* Sn2SiGeO8 in Pm: PBE (remark: doubtful) static dielectric constant 15
* (010)-oriented HgP4 surface in P21/c, 7.8 Å thick layer: r2SCAN ionization potential 5.1 eV
* CaHfIrZn in F-43m: PBEsol lattice constant a 6.639 Å
* YSc2N3 in Immm, (001) surface, 14.7 Å film: r2SCAN surface energy 3.1 J/m²
* WReB in Fmmm, (110) surface, 8.1 Å film: PBEsol (remark: doubtful: it includes the strain energy of another functional's geometry) surface energy 3.5 J/m²
* SnSSe in Pm, sheet, 1 layer: r2SCAN+D3(BJ) ionization potential 6.4 eV
* (010)-oriented ordered PbS0.5Se0.5 surface in C2/m, 8.4 Å thick layer: LDA calculated smallest direct gap 1.103 eV [experimental value: bulk PbS0.5Se0.5 (alloy, Fm-3m): band gap = 0.33 eV (300 K)]
* Ag4In2SnSb in Pmm2, neutral antimony on the tin site, simulation box of 32 atoms: r2SCAN+rVV10 density of states within about 0.4 eV of the Fermi level 0.353 states/eV per atom
* (100)-oriented Li3Ga2AlO6 surface in C2/m, 12.9 Å thick layer: MACE-MPA-0 (machine-learned potential) surface energy 1.5 J/m²
* ordered AlP0.5As0.5 in R3m: GFN1-xTB (tight binding) volume 21 Å³ per atom
* Li2F in P-3m1, B substituting for F, 1 in 9: PBE substitution energy 7.5 eV
* (101)-oriented CoNiSi4 surface in P4/mmm, 12.3 Å thick layer: PBE work function 4.9 eV
* cristobalite-type BPO4 in I-4, neutral phosphorus on the boron site, simulation box of 30 atoms: r2SCAN mean outward shift of the defect site's first shell of neighbours 0.125 Å, largest shift of a host atom 0.676 Å
* 2H-SnS2 in P-3m1, free-standing 2D crystal, number of layers: 1: LDA electron affinity 5.4 eV [experimental value: SnS2 (P-3m1): electron affinity = 4.2 eV]
* Zn2PBr in R3m: LDA volume 22 Å³ per atom
* HfZrSn2O8 in P222: HSE06@PBE calculated band gap 4.4 eV
* ordered W0.5Mo0.5O3 in Pmn21, free-standing 2D crystal, 2-layer slab: PBE ionization potential 8.8 eV
* TaNbCN in R3m, neutral tantalum on the niobium site, simulation box of 28 atoms: r2SCAN mean outward shift of the defect site's first shell of neighbours -0.024 Å, largest shift of a host atom 0.027 Å
* InGaAlN3 in Cm: PBE+D3(BJ) calculated band gap 1.3 eV
* Si2C in C2221, (010) surface, 7.3 Å film: BLYP (remark: doubtful: the cells may differ in a second way, such as a distortion that only some of them made, so their differences needn't come from the stated change) density of states within about 0.2 eV of the Fermi level 0.231 states/eV per atom
* Sn2Si3GeC4 in P3m1: PBE density 4.941 g/cm³, mean distance to the nearest neighbour 2.042 Å, lattice constant a 3.198 Å, lattice constant c 16.79 Å, mean distance from C to its 4 nearest neighbours 2.001 Å, mean distance from Ge to its 4 nearest neighbours 3.026 Å
* NbMoN2 in P-6m2, neutral Nb vacancy, 36-atom cell: PBEsol mean outward shift of the defect site's first shell of neighbours 0.093 Å, largest shift of a host atom 0.100 Å
* (11-20)-oriented ordered Cd0.5Zn0.5Se surface in R3m, 16.8 Å thick layer: r2SCAN (remark: doubtful: it includes the strain energy of another functional's geometry) surface energy 0.3 J/m²
* ordered Ga0.6Al0.4Sb in Cm, neutral vacancy on the antimony sublattice (site 4 of 5), 30-atom supercell, referenced to the pure elements: PET-OMat-S (machine-learned potential) formation energy 2.8 eV